First-principles data

## In$_6$Se$_7$ in P2$_1$/m, pressurized to 1 GPa
PET-MAD-S 1.6 (machine-learned potential) results
volume: 25.6 A^3/atom
experimental value: In6Se7 (P21) at ambient pressure: volume 25.55 Å³/atom (diffraction)

## BaSrTi2O6 in P4mm
DFT-r2SCAN results
volume: 12.4 A^3/atom

## ordered W$_{0.25}$Mo$_{0.75}$S$_2$ in Pmm2, biaxial ε$_∥$ = -1.2%, (010) plane
GFN1-xTB (tight binding) results
remark: doubtful: it relaxed to a cell whose proportions differ from the given one's by over 8%
volume: 17.2 A^3/atom

## MoAs in P63/mmc
DFT-PBEsol results
volume: 15.8 A^3/atom

## K2HgO2 in I4/mmm, +0.5% uniaxial strain along [110]
PBE+SOC results
volume: 21.2 A^3/atom
experimental value: unstrained K2HgO2 (I4/mmm): volume 21.47 Å³/atom (diffraction)

## CdZn$_5$S$_4$Se$_2$ in P3m1, ε_[1$\bar{1}$00] = +0.8%, uniaxial
Stillinger-Weber (force field) results
volume: 21.7 A^3/atom

## Ga2S3 in R-3c
PET-OMAD-S (machine-learned potential) results
volume: 18.0 A^3/atom
experimental value: Ga2S3 (Cc): volume 21.34 Å³/atom (294 K, diffraction)

## Ti$_2$V$_2$AlN$_3$ in P6$_3$mc, pressurized to 8 GPa
GFN1-xTB (tight binding) results
volume: 9.0 A^3/atom

## K$_2$S$_3$ (potassium trisulfide) in Cmc2$_1$, biaxial ε$_∥$ = -1.5%, (001) plane
r2SCAN+D3(BJ)-ATM results
volume: 26.0 A^3/atom
experimental value: unstrained K2S3 (Cmc21): volume 27.08 Å³/atom (diffraction)

## Mn$_2$FeNi in P4mm, ε_[100] = +4.5%, uniaxial
DFT-PBEsol results
remark: doubtful
volume: 10.8 A^3/atom

## Sn$_2$ZnO$_3$ in C2/m
DFT (LDA) results
volume: 15.6 A^3/atom

## ordered Rb$_{0.6}$Na$_{0.4}$Br in I4/mmm, pressurized to 6 GPa
SevenNet-l3i5 (machine-learned potential) results
volume: 29.3 A^3/atom

## Cs$_2$AgInI$_6$ double perovskite
PBE+D3(BJ) results
volume: 41.9 A^3/atom

## ordered InTe$_{0.25}$Se$_{0.25}$S$_{0.5}$ in P3m1, biaxial ε$_∥$ = +1%, (0001) plane
PET-MAD-S 1.6+D3(BJ) (machine-learned potential) results
volume: 29.6 A^3/atom

## tetragonal lanthanum dicarbide in I4/mmm
DFT-r2SCAN results
volume: 17.1 A^3/atom
experimental value: volume 16.95 Å³/atom (diffraction)

## CrMnO$_4$ in Cmmm, ε_[100] = -0.75%, uniaxial
DFT-PBEsol results
volume: 9.1 A^3/atom
experimental value: unstrained CrMnO4 (Cmcm): volume 12.84 Å³/atom (298 K, diffraction)

## ordered Hf$_{0.75}$Zr$_{0.25}$N in I4/mmm, biaxial ε$_∥$ = +1.2%, (110) plane
PET-OMat-S (machine-learned potential) results
volume: 11.9 A^3/atom

## ordered Ge$_{0.5}$Si$_{0.5}$O$_2$ in Fmmm, pressurized to 16 GPa
DFT-r2SCAN results
volume: 17.1 A^3/atom

## Pb$_4$Sn$_3$Te$_7$ in C2/m, ε_[100] = +1%, uniaxial
DFT-PBE results
volume: 34.6 A^3/atom

## ordered TiTa$_{0.5}$Nb$_{0.5}$Co$_4$ in R3m, pressurized to 2.5 GPa
PET-OMat-S (machine-learned potential) results
volume: 12.3 A^3/atom

## W$_6$RuPt in P4/mmm
MACE-MPA-0 (machine-learned potential) results
volume: 15.6 A^3/atom

## Cr3Co3Ir2 in P-6m2
DFT-r2SCAN results
volume: 11.5 A^3/atom

## CsPbClI$_2$ in Pmmm
PET-OMAD-S (machine-learned potential) results
volume: 42.1 A^3/atom

## SeMoO$_6$ in P4/mmm, pressurized to 7.5 GPa
DFT-PBEsol results
volume: 12.3 A^3/atom

## ZrGeO$_4$ (zirconium germanate) in P$\bar{4}$m2
rigid-ion Morse (force field) results
volume: 10.9 A^3/atom
experimental value: ZrGeO4 (I41/a): volume 10.41 Å³/atom (diffraction)

## SiSn in Fm-3m, +0.75% biaxial strain in the (001) plane
GFN1-xTB (tight binding) results
volume: 19.9 A^3/atom

## ordered Ge$_{0.25}$Si$_{0.75}$O$_2$ in P$\bar{4}$, biaxial ε$_∥$ = +1.6%, (001) plane
PET-OMat-S (machine-learned potential) results
volume: 16.0 A^3/atom

## InB$_7$N$_8$ in Amm2, pressurized to 1 GPa
rev-vdW-DF2 results
volume: 9.5 A^3/atom

## CoFePtNi in Pmmm
DFT-PBE results
volume: 12.4 A^3/atom

## natroxalate (NaCO₂)
PET-OMAD-S (machine-learned potential) results
volume: 11.9 A^3/atom
experimental value: volume 11.71 Å³/atom (140 K, diffraction)

## TiMoCo in Ima2
DFT-PBEsol results
volume: 13.7 A^3/atom

## PbSi2C2Sn in P3m1
DFT-PBEsol results
volume: 16.9 A^3/atom